ScIn2S4 (space group No. 74)
functional: r2SCAN+rVV10
E_form: -1.19 eV per atom

Cs2KGaOS2 (space group P21/c), (110) surface
functional: DFT-r2SCAN
valence band maximum below the vacuum level: 3.81 eV

Cu2Be7SnTe10 (space group No. 113)
functional: DFT-r2SCAN
V/N: 24.4 Å³/atom

As3Te2 (space group No. 166)
functional: DFT-r2SCAN
rms Fermi velocity: 7.47 10⁵ m/s
a-axis plasma frequency: 5.61 eV
intraband plasma frequency for b-axis polarisation: 5.61 eV
c-axis plasma energy ħω_p: 4.49 eV

MgZnSiO4 (space group No. 62), temperature: 300
functional: DFT-r2SCAN
phonon thermal conductivity κ_ph in the direction where it is highest, from the Boltzmann equation with r2SCAN at 300 K: 5.44 W/mK
direction-averaged phonon thermal conductivity of the isotopically pure crystal at 300 K from the Boltzmann transport equation with r2SCAN: 4.35 W/mK
4-phonon to total scattering rate ratio for heat-carrying modes (phonon BTE, r2SCAN, 300 K): 11.0 %
phonon mean free path at which the normalized cumulative κ_L reaches 0.5 (BTE with r2SCAN, T = 300 K): 25.0 nm
a-axis lattice thermal conductivity at 300 K (r2SCAN, phonon BTE): 2.71 W/mK
κ_ph(300 K) parallel to b from the Peierls–Boltzmann equation at the r²SCAN level: 4.60 W/mK

HfReC2 (space group No. 194)
functional: DFT-r2SCAN
E_form: -0.24 eV per atom

Zn3SbI3 (space group No. 31)
functional: DFT-r2SCAN
mass density: 4.82 g/cm^3
energy relative to the most stable decomposition products: 100 meV atom⁻¹
cohesive energy per atom: 1.91 eV per atom
total density of states (TDOS) at E_F: 0.10 per eV per atom

RbScS2 (space group No. 194)
functional: DFT-HSE06
calculated VBM–CBM gap: 2.81 eV

Tl4Cu6O5 (space group No. 159)
functional: r2SCAN+U
V/N: 17.1 Å³/atom

cubic scandium(III) oxide, gap: HSE06, wavelength: 589, thickness: 500
functional: DFT-r2SCAN
calculated Kane energy at the minimum direct band gap: 0.00 eV

Ba2ScSbO6 (space group No. 225)
functional: G₀W₀@r2SCAN (with r2SCAN's spin-orbit coupling added)
calculated lowest direct energy gap at the G0W0 level including spin–orbit interaction: 6.07 eV
smallest vertical gap minus band gap by single-shot GW including spin-orbit effects: 0.00 eV

Li2La2PdPt3O8 (space group Pmm2)
functional: DFT-r2SCAN
V/N: 12.5 Å³/atom

Zn3Be2S5 (space group Cm)
functional: DFT-r2SCAN
total magnetic moment per atom: 0.00 μ_B/atom

Mg2W3O8 (space group No. 186), temperature: 300, mass of: W, mass: 27.0
functional: Boltzmann equation in r2SCAN, with W's mass set to 27
off-diagonal share of the phonon thermal conductivity at 300 K from r2SCAN Boltzmann transport with one atomic species assigned a different mass: 1.53 %
4-phonon to total scattering rate ratio τ_4ph⁻¹/τ_tot⁻¹ for heat-carrying modes with one element's mass rescaled (phonon BTE, r2SCAN, 300 K): 2.0 %
phonon mean free path at 50% cumulative lattice thermal conductivity at 300 K (BTE, r2SCAN, one element's mass changed): 71.5 nm
κ_L along a at 300 K (BTE, r2SCAN, one element's mass modified): 30.33 W/mK
phonon thermal conductivity along the b axis at T = 300 K from r²SCAN Boltzmann transport calculations with the mass of one atomic species modified: 30.33 W/mK
r²SCAN Boltzmann transport lattice thermal conductivity κ_lat along c at 300 K with an artificial mass for one element: 15.41 W/mK

BaCeN2 (space group No. 194)
functional: AMSET (on HSE06's bands)
μ_n (photodiode): 94.3 cm²/(V s)
μ_h (photodiode): 45.3 cm²/(V s)

BeGeF6 (space group R-3), (10-14) surface
functional: DFT-r2SCAN
surface energy per unit area: 0.36 J/m^2

K2GeTe4 (100) surface (space group No. 62)
functional: DFT-r2SCAN
surface energy per unit area: 0.19 J/m^2

Ta3C2S (space group No. 160)
functional: DFT-r2SCAN
elastic shear modulus: 158 GPa
Young's modulus of elasticity: 396 GPa

Nb4VO5 (space group No. 99)
functional: r2SCAN+U
E_form: -2.20 eV per atom

β-Cu2V2O7 (space group C2/c)
functional: r2SCAN+U
bulk elastic modulus: 84 GPa
experiment: bulk modulus 53.9 GPa (single crystal, single-crystal X-ray diffraction in helium)

Na16In4GeTe12 (space group I23)
functional: DFT-HSE06
remark: without LO-TO splitting
highest phonon wavenumber at q = 0 (without LO–TO splitting): 232 cm⁻¹

Cd2SnSiP4 (space group No. 82)
functional: r2SCANh
E_form: -0.24 eV per atom

Mg3Ta4ReAu4 (space group No. 123), spin-orbit: if heavy
functional: Ziman's formula (on r2SCAN's electron-phonon coupling, with PBEsol's spin-orbit correction)
(1/ρ)(dρ/dT) of the phonon-limited resistivity at 300 K in r2SCAN with any SOC correction: 0.344 % per K

ZnTiWO6 (space group P1)
functional: DFT-HSE06
total magnetic moment per atom: 0.00 μ_B/atom

Y4Al4O11 (space group P1)
functional: DFT-r2SCAN
phonon thermal conductivity κ_ph in the direction where it is highest, from the Boltzmann equation with r2SCAN at 300 K: 10.43 W/mK

TiGe (space group No. 62)
functional: DFT-r2SCAN
hardening of the highest Raman-active phonon for 1% linear compression: 17.4 cm⁻¹

La2Si2As2P3H (space group No. 4)
functional: DFT-HSE06
calculated VBM–CBM gap: 0.52 eV

SnGeO4 (space group No. 65)
functional: DFT-r2SCAN
V/N: 10.7 Å³/atom

BiAl2S4 (space group No. 126)
functional: r2SCAN+rVV10
V/N: 24.0 Å³/atom

K5Cu3O4 (space group Cmcm)
functional: r2SCAN+U
V/N: 21.7 Å³/atom

Mg5V6O10F2 (space group P4/mmm), (201) surface
functional: r2SCAN+U
remark: may be polar
surface energy per unit area: 1.33 J/m^2

Cs3NiO3 (space group No. 2)
functional: r2SCAN+U
V/N: 24.2 Å³/atom